Calculated properties

r2SCAN gives rhombohedral LaBiAl2O6 [R32, rhombohedral] a CBM effective mass of 0.33 m_0.
r2SCAN gives tetragonal AlNbO4 [I-4m2, tetragonal] (remark: doubtful) a CBM effective mass of 0.58 m_0.
r2SCAN+D4 predicts that cubic Sb2O3 [Fd-3m, cubic] (+1% equibiaxial strain in (001)) has a CBM effective mass of 0.58 m_0.
PBEsol predicts that orthorhombic SnSi3O8 [Fmm2, orthorhombic] (at the lattice parameters of GeSi3O8) has a CBM effective mass of 1.10 m_0.
r2SCAN gives trigonal YIn2N3 [P-3m1, trigonal] a CBM effective mass of 0.15 m_0.
LDA gives GaAlAs2 [Pmc21] a CBM effective mass of 0.07 m_0.
r2SCAN gives rhombohedral Li2TaNbO6 [R3, rhombohedral] (at a pressure of 1.5 GPa) (remark: doubtful) a CBM effective mass of 1.31 m_0.
PBEsol predicts that HfZrTi2O8 [Cm] (remark: doubtful) has a CBM effective mass of 2.25 m_0.
PBE+D2 gives MoSeTe [Pm] (remark: doubtful) a CBM effective mass of 0.60 m_0.
r2SCAN+rVV10 predicts that monoclinic Hf3ZrS6Se2 [Pm, monoclinic] (+4.5% (001) biaxial strain, out-of-plane dimension fixed) has a CBM effective mass of 0.68 m_0.
GLLB-SC gives orthorhombic Si3GeO8 [Pmmm, orthorhombic] (uniaxial strain ε = +1% along [100]) a CBM effective mass of 0.48 m_0.
GLLB-SC predicts that a two-dimensional crystal of BiSb3Te6 has a CBM effective mass of 0.11 m_0.
optB88-vdW predicts that Ge5S2SeTe2 [I4mm] has a CBM effective mass of 0.26 m_0.
mBJ gives monoclinic Y3Al4N7 [C2/m, monoclinic] a CBM effective mass of 0.45 m_0.
LDA predicts that tetragonal BaSrZr2O6 [P4/mmm, tetragonal] (strained +2.25% in shear between [100] and [001]) has a CBM effective mass of 0.48 m_0.
PBE predicts that rhombohedral NaCrSe2 [R-3m, rhombohedral] has a CBM effective mass of 0.39 m_0.
PBE gives Ba2ZrTiO6 [Fm-3m] (+1% uniaxial strain along [110]) (remark: doubtful: the result may have an error that comes from the set-up or the analysis) a CBM effective mass of 0.61 m_0.
r2SCAN gives brannerite-type ZnV2O6 (uniaxial strain ε = -1.2% along [010]) (remark: doubtful) a CBM effective mass of 1.63 m_0.
PBEsol predicts that SnWO5 [Cm] (-0.75% biaxial strain in the (001) plane) has a CBM effective mass of 1.69 m_0.
rev-vdW-DF2 predicts that trigonal S [P3221, trigonal] (-0.75% equibiaxial strain in (0001)) has a CBM effective mass of 0.56 m_0.
PBEsol predicts that orthorhombic Cd4HgS5 [Imm2, orthorhombic] (+3% (001) biaxial strain, out-of-plane dimension fixed) has a CBM effective mass of 0.07 m_0.
r2SCAN+rVV10 gives monoclinic ScInS2Se [P2/m, monoclinic] (remark: doubtful: the gap is so narrow that the bands may be inverted) a CBM effective mass of 0.29 m_0.
PBE+D3(BJ) gives monoclinic ScTaCl8 [P2, monoclinic] (remark: doubtful) a CBM effective mass of 2.79 m_0.
PBE gives orthorhombic Ge3Si11 [Imm2, orthorhombic] (+3% [100] uniaxial strain, lateral dimensions fixed) (remark: doubtful: the gap is so narrow that the bands may be inverted) a CBM effective mass of 0.31 m_0.
PBE+D3(BJ) gives tetragonal CdZnTe2 [P-4m2, tetragonal] (+1.2% equibiaxial strain in (110)) a CBM effective mass of 0.07 m_0.
PBE+D3 gives elpasolite (K2NaAlF6) a CBM effective mass of 0.54 m_0.
MS2 predicts that trigonal In2GaAlN4 [P3m1, trigonal] (+0.5% equibiaxial strain in (0001)) has a CBM effective mass of 0.09 m_0.
PBE predicts that orthorhombic SrTiO3 [Imma, orthorhombic] has a CBM effective mass of 0.61 m_0. Experimentally, SrTiO3 (Pm-3m) has an electron mass of 1.8 mₑ (roughly, a density-of-states mass, at light doping, below 9 K, from the electronic specific heat, on Nb-doped single crystals).
BLYP predicts that cubic LiCdF3 [Pm-3m, cubic] has a CBM effective mass of 0.49 m_0.
GLLB-SC gives orthorhombic Tl2ClI [Amm2, orthorhombic] (-4.5% [100] uniaxial strain, lateral dimensions fixed) a CBM effective mass of 0.34 m_0.
r2SCAN gives monoclinic In6AlAs7 [Cm, monoclinic] a CBM effective mass of 0.03 m_0.
LDA gives rhombohedral MnS [R-3m, rhombohedral] (+3.6% (0001) biaxial strain, out-of-plane dimension fixed) (remark: doubtful) a CBM effective mass of 0.90 m_0.